Calculated properties

GdYP2 [R-3m], +1.2% isotropic strain within the (0001) plane by PET-OMat-S (machine-learned potential) -> volume 24 Å³ per atom
Bi2O2Se [I4/mmm], shear strain of +1.5% between the [001] and [100] directions by r2SCAN (remark: doubtful) -> reciprocal of the direction-averaged inverse hole effective mass 0.515 mₑ; vs experiment: unstrained Bi2O2Se (I4/mmm): hole mass 0.3 m_e (single crystal, transverse, ARPES)
Gd2CuO4 [I4/mmm], [100] axis strained uniaxially by -1.6% by r2SCAN -> N(E) within ~0.2 eV of EF 0.097 states/eV per atom, DOS spin polarization near EF -4.32 %, largest atomic spin magnetic moment 6.745 Bohr magnetons
Zn4Sn3SiAs8 [C2] by r2SCAN -> computed bandgap 0.0 eV
Ta2O5 [Cmmm], shear strain of +1.8% between the [001] and [100] directions by r2SCAN -> computed smallest valence-to-conduction band gap at the same k-point 3.286 eV; vs experiment: unstrained Ta2O5 (Amm2): band gap 4.0 eV (powder, diffuse reflectance)
Ti2NbMn3 [P4/mmm] by r2SCAN -> enthalpy of formation 0.0 eV per atom
Ba2Sc2O5 [P4/mmm], pressure: 20 GPa by PET-MAD-S 1.6 (machine-learned potential) -> Hill shear modulus 71.55 GPa, VRH-averaged elastic modulus E 190.8 GPa, elastic stiffness constant C11 300.2 GPa, elastic stiffness constant C12 205.0 GPa, elastic stiffness constant C13 129.3 GPa, elastic stiffness constant C33 232.2 GPa
Y2Sc3GaN6 [P4mm], pressure: 5 GPa by HSE06 -> computed bandgap 1.2 eV